Calculated properties

ScFe2CaN3 [R3m, #160] was studied in r2SCAN, where its largest local moment equals 2.90 μ_B, its μ_0M equals 0.00 T, its abs(P(E_F)) equals 0.00 % and its E(lowest non-FM order) − E(FM) equals -196 meV per magnetic atom.
Within r2SCAN, Fe3MnSm2Ba2O11 [P1, #1] (remark: 4f moments left out; the magnetic order is undecided) is found to have a largest local moment of 3.66 μ_B, a μ_0M of 0.19 T and an E(lowest non-FM order) − E(FM) of -220 meV per magnetic atom.
Within r2SCAN, nickel orthosilicate olivine is found to have a largest local moment of 1.67 μ_B, a μ_0M of 0.00 T and an E(lowest non-FM order) − E(FM) of -7 meV per magnetic atom. As measured, it has an ordered moment of 2.03 μB (for Ni, 2 K, neutron powder diffraction).
Within r²SCAN+U, Ra2Ni2O5 [R32] is found to have a largest local moment of 1.81 μ_B, a μ_0M of 0.00 T and an E(lowest non-FM order) − E(FM) of -94.4 meV per magnetic atom.
Ir2FeMn3 [Amm2, #38] was studied in r2SCAN, where its largest local moment equals 3.61 μ_B, its μ_0M equals 0.06 T, its abs(P(E_F)) equals 37 % and its E(lowest non-FM order) − E(FM) equals -165 meV per magnetic atom.
UMn6O12 [P-1, #2] was studied in r2SCAN, where its largest local moment equals 3.25 μ_B, its μ_0M equals 0.43 T and its E(lowest non-FM order) − E(FM) equals -17 meV per magnetic atom.
Within r²SCAN+U, MoTiNiO6 [Cm, #8] is found to have a largest local moment of 1.68 μ_B, a μ_0M of 0.00 T and an E(lowest non-FM order) − E(FM) of -6 meV per magnetic atom.
Within r²SCAN+U, Fe2Li3O5 [P-1, #2] is found to have a largest local moment of 3.90 μ_B, a μ_0M of 0.00 T and an E(lowest non-FM order) − E(FM) of -71.9 meV per magnetic atom.
Within r2SCAN, Sc6Ge [P63/m] (remark: the magnetic order is undecided) is found to have a largest local moment of 0.25 μ_B, a μ_0M of 0.11 T, an abs(P(E_F)) of 9 % and an E(lowest non-FM order) − E(FM) of 0.0 meV per magnetic atom.
Rh3FeCu2O7 [R3m, #160] was studied in HSE06 (remark: the magnetic order is undecided), where its largest local moment equals 3.70 μ_B, its μ_0M equals 0.00 T and its E(lowest non-FM order) − E(FM) equals -317 meV per magnetic atom.
Within r2SCAN, TaMnSi2 [P21] (remark: the magnetic order is undecided) is found to have a largest local moment of 2.95 μ_B, a μ_0M of 0.00 T, an abs(P(E_F)) of 0.00 % and an E(lowest non-FM order) − E(FM) of -1 meV per magnetic atom.
InMnYO5 [P4/nmm, #129] was studied in r²SCAN+U (remark: the magnetic order is undecided), where its largest local moment equals 2.45 μ_B, its μ_0M equals 0.00 T and its E(lowest non-FM order) − E(FM) equals -1 meV per magnetic atom.
WBiO4 [P21, #4] was studied in r²SCAN+U (remark: the magnetic order is undecided), where its largest local moment equals 0.55 μ_B, its μ_0M equals 0.14 T and its E(lowest non-FM order) − E(FM) equals 0.0 meV per magnetic atom.
Within r²SCAN+rVV10, SnCr2Te5 [P3, #143] (remark: the magnetic order is undecided) is found to have a largest local moment of 3.18 μ_B, a μ_0M of 0.28 T, an abs(P(E_F)) of 23 % and an E(lowest non-FM order) − E(FM) of 0.0 meV per magnetic atom.
LaNi2O3(NO2) [P-1] was studied in r²SCAN+U, where its largest local moment equals 1.62 μ_B, its μ_0M equals 0.00 T and its E(lowest non-FM order) − E(FM) equals -41 meV per magnetic atom.
Within r²SCAN+rVV10, ZrNiSe5 [C2/m, #12] (remark: the magnetic order is undecided) is found to have a largest local moment of 0.21 μ_B, a μ_0M of 0.01 T, an abs(P(E_F)) of 35 % and an E(lowest non-FM order) − E(FM) of 0.0 meV per magnetic atom.
Within r2SCAN, ZnMn6Nb2Ti3 [P-3m1, #164] (remark: the magnetic order is undecided) is found to have a largest local moment of 2.85 μ_B, a μ_0M of 0.00 T and an abs(P(E_F)) of 0.00 %.
Within r2SCAN, FeTiAs [Pnma, #62] is found to have a largest local moment of 2.50 μ_B, a μ_0M of 0.00 T, an abs(P(E_F)) of 0.00 % and an E(lowest non-FM order) − E(FM) of -39 meV per magnetic atom.
AlAgV2 [P4/nmm, #129] was studied in r2SCAN, where its largest local moment equals 2.05 μ_B.
Within r²SCAN+U, CoAgCaF6 [P21/c, #14] (remark: the magnetic order is undecided) is found to have a largest local moment of 3.10 μ_B, a μ_0M of 0.00 T and an E(lowest non-FM order) − E(FM) of 0.0 meV per magnetic atom.
Fe4CaC3 [P4/mmm, #123] was studied in r2SCAN, where its largest local moment equals 2.00 μ_B, its μ_0M equals 0.00 T, its abs(P(E_F)) equals 0.00 % and its E(lowest non-FM order) − E(FM) equals -72 meV per magnetic atom.
Within r²SCAN+rVV10, AuCoCuSe3 [P21/c, #14] (remark: the magnetic order is undecided) is found to have a largest local moment of 1.09 μ_B, a μ_0M of 0.09 T, an abs(P(E_F)) of 49 % and an E(lowest non-FM order) − E(FM) of 0.0 meV per magnetic atom.
Within r²SCAN+rVV10, AgMn5As2 [P4/nmm, #129] is found to have a largest local moment of 3.96 μ_B, a μ_0M of 0.30 T, an abs(P(E_F)) of 6 % and an E(lowest non-FM order) − E(FM) of -127 meV per magnetic atom.
Al2Cu2O5 [P-1, #2] was studied in r2SCAN, where its largest local moment equals 0.61 μ_B, its μ_0M equals 0.00 T and its E(lowest non-FM order) − E(FM) equals -39 meV per magnetic atom.
V4ZnS8 [F-43m, #216] was studied in r2SCAN, where its largest local moment equals 1.38 μ_B, its μ_0M equals 0.30 T and its E(lowest non-FM order) − E(FM) equals 10 meV per magnetic atom.
Ba2NiAlN3 [Pca21] was studied in r²SCAN+rVV10, where its largest local moment equals 1.03 μ_B, its μ_0M equals 0.00 T and its E(lowest non-FM order) − E(FM) equals -39 meV per magnetic atom.
FeCoLi4S4 [P1, #1] was studied in r2SCAN, where its largest local moment equals 3.18 μ_B, its μ_0M equals 0.07 T and its E(lowest non-FM order) − E(FM) equals -93 meV per magnetic atom.
SnCr6Mg [I4/mmm, #139] was studied in r2SCAN, where its largest local moment equals 3.44 μ_B, its μ_0M equals 0.03 T and its abs(P(E_F)) equals 0.00 %.
Within r²SCAN+U, potassium ferrite [Cc, #9] is found to have a largest local moment of 3.68 μ_B, a μ_0M of 0.00 T and an E(lowest non-FM order) − E(FM) of -313 meV per magnetic atom. Experimentally, KFeO2 (Pbca) has an ordered moment of 3.91 μB (for Fe).
Within r2SCAN, FeHfSrBaPN2H [Pmmn, #59] is found to have a largest local moment of 2.73 μ_B, a μ_0M of 0.00 T and an E(lowest non-FM order) − E(FM) of -292 meV per magnetic atom.
MnZnSe2 [Pmn21, #31] was studied in r²SCAN+rVV10, where its largest local moment equals 4.23 μ_B, its μ_0M equals 0.00 T and its E(lowest non-FM order) − E(FM) equals -88 meV per magnetic atom.
Cr8B [P-4m2, #115] was studied in r2SCAN, where its largest local moment equals 2.47 μ_B, its μ_0M equals 0.00 T and its abs(P(E_F)) equals 0.00 %.